Simulation summary

## hexagonal ReB2 in P63/mmc, -1% uniaxial strain along [1-100]
PET-OMat-S (machine-learned potential) results
remark: without LO-TO splitting
highest optical phonon frequency at Γ: 777 1/cm

## Gd$_{2}$Ni$_{5}$Si$_{4}$ in C2/m
PBE+U results
maximum atom-resolved spin moment: 6.920 μB

## ordered Sn$_{0.5}$Ge$_{0.25}$Si$_{0.25}$O$_{2}$ in I-4, (100) plane strained biaxially by -0.75%
GGA-PBEsol results
c lattice constant: 10.62 angstrom
volumetric mass density: 6.447 g cm⁻³
average distance from each atom to its closest neighbor: 1.786 angstrom
shortest Sn–X distance (X in the first shell): 2.066 angstrom
longest Sn–X distance (X = first-shell neighbor): 2.247 angstrom
lattice strain Δd/d$_{0}$ of the (100) planes: 0.696 %

## ScGe2SbS5, sheet, -1% biaxial strain in its plane
HSE results
computed band gap: 1.18 eV

## Ge$_{3}$Pb$_{5}$O$_{8}$ in Imm2
vdW-DF-C09 results
computed minimum direct band gap: 0.895 eV

## MgScGaO4 in R3m, +1.5% biaxial strain in the (0001) plane
r²SCAN results
effective mass of electrons: 0.44 m₀

## Cs2HgF4 in I4/mmm
DFT-LDA results
remark: without LO-TO splitting
highest optical phonon frequency at Γ: 379 1/cm

## AgHF$_{2}$ in R-3m
GW (G0W0 from PBE) results
computed minimum direct band gap: 4.551 eV

## ramsdellite MnO$_{2}$ in Pnma
GGA-PBE results
V/N: 10.2 Å3/atom
experiment: volume 9.96 Å³/atom (diffraction)

## PbGeCSe in R3m
DFT-LDA results
density of states N(E) averaged over approximately E$_{F}$ ± 0.2 eV: 0.359 states/eV per atom
average Fermi velocity: 7.821 10⁵ m/s

## ScTi$_{6}$Ta in P-6m2
PET-OMAD-S (machine-learned potential) results
V/N: 17.4 Å3/atom

## rock-salt AlN
GGA-PBEsol results
V/N: 8.3 Å3/atom
experiment: AlN (P63mc): volume 10.43 Å³/atom (diffraction)

## ScY$_{2}$AlO$_{6}$ in R3
SevenNet-l3i5 (machine-learned potential) results
ΔH$_{f}$: -3.29 eV per atom

## TaWMoN$_{3}$ in R3
r²SCAN results
remark: doubtful: the average over energy may be far from the value at the Fermi level itself, and can even change the other way
density of states N(E) averaged over approximately E$_{F}$ ± 0.2 eV: 0.475 states/eV per atom

## InB$_{4}$Sb$_{5}$ in R3m
r2SCAN+rVV10 results
remark: doubtful
density of states N(E) averaged over approximately E$_{F}$ ± 0.2 eV: 0.228 states/eV per atom

## InGa$_{2}$N$_{3}$ in Cm, (001) plane strained biaxially by +3%
GGA-PBEsol results
lattice parameter a: 17.71 angstrom
b: 3.389 angstrom
c lattice constant: 5.284 angstrom
volumetric mass density: 6.206 g cm⁻³
average distance from each atom to its closest neighbor: 1.991 angstrom
shortest N–X distance (X in the first shell): 1.924 angstrom

## TaRhSe$_{4}$, freestanding sheet
GGA-PBE results
computed minimum direct band gap: 0.197 eV

## ordered CoNiSn$_{0.5}$Si$_{3.5}$ in Fmm2
PET-OMat-S (machine-learned potential) results
V/N: 13.9 Å3/atom

## Na2Co2Ge2O7 in Ama2
PBE+U results
ΔH$_{f}$: -1.90 eV per atom

## ordered K$_{0.5}$Na$_{0.5}$I in R-3m
PET-MAD-S 1.6 (machine-learned potential) results
stiffness matrix element C44: 11.67 GPa
Poisson's ratio (Voigt–Reuss–Hill average): 0.259
isotropic aggregate V$_{P}$: 2.782 km/s
speed of sound (shear waves, polycrystal): 1.587 km/s
elastic-constant Debye temperature T$_{D}$: 155.8 K

## ordered Ti$_{0.5}$Hf$_{0.5}$GeSi in C2
r²SCAN results
⟨d⟩ from the Hf site to its 10 NNs: 2.793 angstrom

## Os$_{2}$AgZn$_{4}$Ga in R-3m
GGA-PBE results
density of states N(E) averaged over approximately E$_{F}$ ± 0.2 eV: 0.369 states/eV per atom

## Cs$_{4}$TiGeCl$_{12}$ in R-3m
HSE03 results
computed band gap: 3.39 eV

## spinel Y$_{2}$CdS$_{4}$ in Fd-3m, (001) plane strained biaxially by +1.5%
r²SCAN results
lowest q = 0 optical phonon frequency ν$_{opt}$ (minus sign if imaginary): 59.37 1/cm
relative permittivity ε$_{r}$ (electronic contribution, averaged over directions): 5.513
mean long-wavelength refractive index: 2.348

## ordered Ge$_{0.1}$Si$_{0.9}$ in R3m
DFT-LDA results
lattice parameter a: 3.842 angstrom
c lattice constant: 47.00 angstrom
volumetric mass density: 2.699 g cm⁻³
average distance from each atom to its closest neighbor: 2.345 angstrom
shortest Si–X distance (X in the first shell): 2.338 angstrom
longest Si–X distance (X = first-shell neighbor): 2.385 angstrom

## CsNiCl3 in P63/mmc, -1.2% uniaxial strain along [0001]
PBEsol+U results
net magnetic moment μ: 0.40 μB/atom

## YInB$_{2}$N$_{4}$ in Cm
GGA-PBE results
shortest N–X distance (X in the first shell): 1.431 angstrom
longest N–X distance (X = first-shell neighbor): 2.088 angstrom

## PbFI, freestanding sheet, isotropic in-plane strain of -0.75%
SevenNet-l3i5 (machine-learned potential) results
E$_{strain}$: 0.503 meV/atom
mean in-plane stress (σ$_{xx}$ + σ$_{yy}$)/2 (negative in compression): -0.363 N/m

## cubic YH$_{3}$
AM05 results
density of states N(E) averaged over approximately E$_{F}$ ± 0.2 eV: 0.097 states/eV per atom

## hexagonal Na3Sb in P63/mmc, -1.5% biaxial strain in the (0001) plane
PBE+D3(BJ) results
E$_{strain}$: 2.627 meV/atom
direction-averaged in-plane stress σ$_{ip}$ (positive for tension): -1.041 GPa

## ordered Sc$_{0.6}$In$_{0.4}$N in I4/mmm
PBEsol0 results
remark: doubtful: the step to a band edge, which was taken from another method's bands, may not hold here
computed band gap: 1.94 eV

## Sr$_{2}$ZrSnO$_{6}$ in P4/mmm
rigid-ion Morse (force field) results
V/N: 13.9 Å3/atom